rev-vdW-DF2 run on ScGe2SbS5 (space group P3m1) finished: average volume per atom = 21.4 Å³ per atom
r²SCAN run on Cd2TiMnO6 (space group P4/mmm) finished: maximum local spin moment = 2.766 μ_B
GGA-PBEsol run on ordered Ge0.25Sn0.75C (space group R3m), at 15 GPa finished: DOS within ~0.2 eV of EF = 0.181 states/eV per atom
GGA-PBE run on YNi4B (space group P6/mmm) finished: maximum local spin moment = 0.000 μ_B
GFN1-xTB (tight binding) run on CuAu-ordered In0.5Ga0.5P (space group P-4m2) (remark: without LO-TO splitting) finished: highest Γ-point phonon frequency = 334 1/cm [experimental value: In0.5Ga0.5P (alloy, F-43m): highest zone-centre phonon 372 cm⁻¹ (infrared transmission)]
GGA-PBEsol run on KTaO3 (space group Pm-3m), +2% biaxial strain in the (001) plane finished: computed minimum direct band gap = 2.585 eV [experimental value: unstrained KTaO3 (Pm-3m): smallest direct gap 4.15 eV (295 K, spectroscopic ellipsometry)]
GGA-PBEsol run on 2H-SiC, +0.75% biaxial strain in the (10-10) plane finished: energy relative to the unstrained structure = 1.944 meV/atom, half-trace of the in-plane stress tensor (compression negative) = 4.045 GPa
GGA-PBEsol run on B1 TaC, -1.5% uniaxial strain along [001] finished: calculated density = 14.78 g/cm3, average nearest-neighbor distance ⟨dNN⟩ = 2.188 Å, d_min(C–first shell) = 2.188 Å, distance from C to its farthest first-shell neighbor = 2.226 Å, average transverse strain = 0.179 % [experimental value: unstrained TaC (fcc, Fm-3m): density 14.5 g/cm³]